LuAgO2 in P6_3/mmc by HSE06 hybrid DFT → computed smallest valence-to-conduction band gap at the same k-point 4.005 eV
antiferroelectric PbZrO3 by HSE06 hybrid DFT → computed smallest valence-to-conduction band gap at the same k-point 3.920 eV, m_h* (harmonic average over directions) 0.641 m_0
C8H6N2S6 in P2_1/c, at 1 gigapascals by r2SCAN meta-GGA → computed smallest valence-to-conduction band gap at the same k-point 0.827 eV
BaCdAsF in P4/nmm, uniaxially strained by +1.5% along [001], zero transverse strain by evGW0@PBEsol → computed smallest valence-to-conduction band gap at the same k-point 1.681 eV
PbZn2SeTe2 in P3m1 by HSE06 hybrid DFT → computed smallest valence-to-conduction band gap at the same k-point 1.661 eV
C7H4BrNS in P2_1, at 4.5 gigapascals by evGW0@r2SCAN → computed smallest valence-to-conduction band gap at the same k-point 3.991 eV
C4H11NO2S in Pmn2_1, applied [100]–[001] shear of +3.38% by evGW0@r2SCAN → computed smallest valence-to-conduction band gap at the same k-point 9.834 eV
Al2SeSCl2 in Pm, +1.2% strain applied along the [010] axis by MN12-SX → computed smallest valence-to-conduction band gap at the same k-point 4.821 eV, median photon energy of the optical transitions 8.881 eV
Ge2S3 in R-3 by HSE06 hybrid DFT → computed smallest valence-to-conduction band gap at the same k-point 0.886 eV
AgH4C2N3Te2 in P2_1/c by GW (G0W0 from PBEsol) → computed smallest valence-to-conduction band gap at the same k-point 3.505 eV
Ga4AlAs5 in I-4, (001) biaxial strain, ε = +1% by HSE06@PBE → computed smallest valence-to-conduction band gap at the same k-point 1.362 eV; vs lab value: Al0.2Ga0.8As (alloy, F-43m): band gap = 1.7 eV (film, host layers of quantum well solar cell)
Mg3Zn2STe4 in R3m by HSE06 hybrid DFT → computed smallest valence-to-conduction band gap at the same k-point 1.667 eV, m_h* (harmonic average over directions) 0.381 m_0
Cs3MoO3F3 in R3 by HSEsol → computed smallest valence-to-conduction band gap at the same k-point 5.621 eV
AuAlTiSe4 in I-4 by CAM-B3LYP → computed smallest valence-to-conduction band gap at the same k-point 4.755 eV, median photon energy of the optical transitions 7.632 eV
BiSb3S2Se2Te2 in Pm, uniaxially strained by -3.6% along [100], zero transverse strain by HSE06+D3 → computed smallest valence-to-conduction band gap at the same k-point 0.626 eV, ΔE vs. the undeformed cell 9.101 meV per atom, uniaxial stress (+ tensile, − compressive) -2.889 GPa
Sr2CaBr6 in C2/m, uniaxially strained by +1.5% along [001], zero transverse strain by DFT-LDA → computed smallest valence-to-conduction band gap at the same k-point 3.874 eV
SiSb4Se7 in P-3m1 by GW (G0W0 from HSE06) (remark: doubtful) → computed smallest valence-to-conduction band gap at the same k-point 0.326 eV
InGa4N5 in Cm by mBJ → computed smallest valence-to-conduction band gap at the same k-point 2.163 eV; vs lab value: InGa4N5 (alloy, P63mc): band gap = 2.66 eV (film, 45 nm, band-edge photoluminescence peak)
Bi2Se3 in Pccn by HSE06 hybrid DFT → computed smallest valence-to-conduction band gap at the same k-point 1.795 eV; vs lab value: Bi2Se3 (tetradymite, R-3m): band gap = 0.27 eV (298 K)
chalcopyrite ZnSiAs2 in I-42d, -3.6% (110) biaxial strain, out-of-plane dimension fixed by evGW0@r2SCAN → computed smallest valence-to-conduction band gap at the same k-point 1.393 eV; vs lab value: unstrained ZnSiAs2 (chalcopyrite, I-42d): smallest direct gap = 2.12 eV (300 K, A transition, pseudodirect material)
CaTiF6 in Fm-3m, -1% biaxial strain in the (001) plane by HSE06 hybrid DFT → computed smallest valence-to-conduction band gap at the same k-point 7.104 eV, ΔE vs. the undeformed cell 2.416 meV per atom, mean in-plane normal stress in the tension-positive convention -1.877 GPa
ScGaAl2O6 in P-3m1, +3% uniaxial strain along [0001], other dimensions held by PBE0 → computed smallest valence-to-conduction band gap at the same k-point 5.736 eV
CdHfN2 in P3m1, on the lattice of ZnHfN2 by SCAN+rVV10 → computed smallest valence-to-conduction band gap at the same k-point 2.261 eV
NaP3O8 in C2/m, -2% strain applied along the [001] axis by GGA-PBEsol → computed smallest valence-to-conduction band gap at the same k-point 4.572 eV
AgS2TaO7 in Cmcm, -1.6% biaxial strain in the (100) plane by LAK → computed smallest valence-to-conduction band gap at the same k-point 2.673 eV
In3Ga4AlN8 in Pm by mBJ → computed smallest valence-to-conduction band gap at the same k-point 1.866 eV
Rb2AgTlF6 in C2/m, +1% strain applied along the [100] axis by GGA-PBEsol → computed smallest valence-to-conduction band gap at the same k-point 0.419 eV
Sn2HfS4Se2 in C2/m by r2SCAN+D3(BJ) → computed smallest valence-to-conduction band gap at the same k-point 0.927 eV
CH7F5N6O2S in P-1, at 3 gigapascals by r2SCAN+D3(BJ) → computed smallest valence-to-conduction band gap at the same k-point 3.568 eV
Sr2CaB6O12 in R-3 by r2SCANh → computed smallest valence-to-conduction band gap at the same k-point 6.901 eV, median photon energy of the optical transitions 13.14 eV
SiSn in P-3m1, uniaxially strained by +2% along [11-20], zero transverse strain by GGA-PBEsol (remark: doubtful: the gap is so narrow that the bands may be crossed or inverted) → computed smallest valence-to-conduction band gap at the same k-point 0.037 eV
Sr2AlNbO6 in Fm-3m, +3.6% uniaxial strain along [111] by HSE06 hybrid DFT → computed smallest valence-to-conduction band gap at the same k-point 4.451 eV, ΔE vs. the undeformed cell 14.18 meV per atom, uniaxial stress (+ tensile, − compressive) 10.63 GPa